First-principles data

[r²SCAN] GaAlO2 (gallium aluminum oxide) in R-3m, point defect Pb(Al), 25% Pb: calculated energy gap between occupied and unoccupied states = 0.000 eV
[AM05] scrutinyite-type SnO2, point defect Ru(Sn), 1 in 8 (remark: doubtful): calculated widest band gap in the vicinity of the Fermi level = 0.858 eV; vs experiment: SnO2 (Pbcn): band gap = 3.74 eV (film, optical transmission)
[GGA-PBEsol] tetragonal BaWO4, point defect Mg(W), 25% Mg (remark: doubtful: this method may have relaxed the cell to another structure than the given one): max. atomic spin moment m_s = 0.899 Bohr magnetons
[HSE06] Eu2PBr in R-3m, (10-10) surface plane, 3.6 Å film: total magnetic moment per atom = 3.50 μ_B/atom
[HSE06] Fe4Si7Ge in Imm2: formation energy from the elements = 0.21 eV per atom
[GGA-PBEsol] intermetallic GaAl5 in P-3m1, (10-10) surface plane, 7.4 Å film: vacuum work function = 4.23 eV
[r²SCAN] Cd2Zn5Te7 in P1, Bi substituting for Te (site 7 of 7), 1 in 14: a = 4.362 angstrom, b-axis length = 7.649 angstrom, c-axis lattice parameter = 13.42 angstrom, average of the 4 shortest interatomic distances from the doping site = 2.722 angstrom, per-atom volume change ΔV/V_0 = 0.382 %
[r²SCAN] intermetallic Y2Rh2Zn in Immm, point defect Al(Zn), 25% Al: mean density of states in a window of roughly ±0.4 eV centred on E_F = 0.485 states/eV per atom